Relaxed structures from a DFT study of GaSb (F-43m) with Te on 3.12% of the Sb sites (5.5×10²⁰ cm⁻³); periodic array of neutral dopants, at the undoped r2SCAN+rVV10 lattice

They can include metastable forms, forms that only their symmetry keeps from distorting, and reference structures, such as a clean host or a free molecule. Many lattices were held, and may come from another functional.

A doped cell (32 Ga, 31 Sb and 1 Te atoms), relaxed in r2SCAN on the undoped crystal's lattice:
64
Lattice="12.2093 0 0 0 12.2093 0 0 0 12.2093" pbc="T T T"
Ga 6.12 -0.001 0.002
Ga 3.056 3.062 0.003
Ga 9.159 3.051 0.006
Ga 0.002 6.091 0.002
Ga 6.111 6.098 0.006
Ga 9.148 9.154 0.002
Ga 12.159 0.052 0.055
Ga 3.116 9.095 0.062
Sb 1.547 1.533 1.536
Sb 7.635 1.526 1.53
Sb 4.584 4.577 1.53
Sb 10.684 4.576 1.53
Sb 1.511 7.619 1.538
Sb 7.632 7.626 1.53
Sb 4.592 10.7 1.538
Sb 10.678 10.664 1.536
Ga 3.056 0 3.066
Ga 9.158 0.002 3.056
Ga 6.109 3.052 3.055
Ga 12.208 3.053 3.056
Ga 3.06 6.099 3.057
Ga 9.158 6.102 3.055
Ga 0.002 9.155 3.066
Ga 6.111 9.151 3.057
Sb 4.584 1.526 4.581
Sb 10.683 1.527 4.578
Sb 1.53 4.575 4.581
Sb 7.633 4.577 4.58
Sb 4.584 7.626 4.579
Sb 10.684 7.626 4.581
Sb 1.529 10.682 4.58
Sb 7.635 10.681 4.581
Ga 0.001 0 6.094
Ga 6.11 0.002 6.104
Ga 3.06 3.051 6.105
Ga 9.158 3.052 6.104
Ga 6.109 6.101 6.105
Ga 12.208 6.101 6.103
Ga 3.056 9.154 6.094
Ga 9.159 9.15 6.105
Sb 1.511 1.532 7.625
Sb 7.632 1.527 7.629
Sb 4.584 4.575 7.63
Sb 10.684 4.578 7.629
Sb 1.546 7.621 7.624
Sb 7.635 7.626 7.63
Sb 4.59 10.663 7.624
Sb 10.678 10.7 7.624
Ga 3.109 0.051 9.105
Ga 12.158 9.102 9.104
Ga 9.147 0 9.157
Ga 0.001 3.063 9.157
Ga 6.109 3.053 9.154
Ga 3.055 6.091 9.157
Ga 9.158 6.1 9.154
Ga 6.12 9.154 9.157
Sb 4.59 1.533 10.702
Sb 10.678 1.532 10.666
Sb 1.529 4.576 10.685
Sb 7.635 4.575 10.685
Sb 4.592 7.618 10.666
Sb 10.677 7.62 10.702
Te 1.532 10.678 10.688
Sb 7.634 10.681 10.684
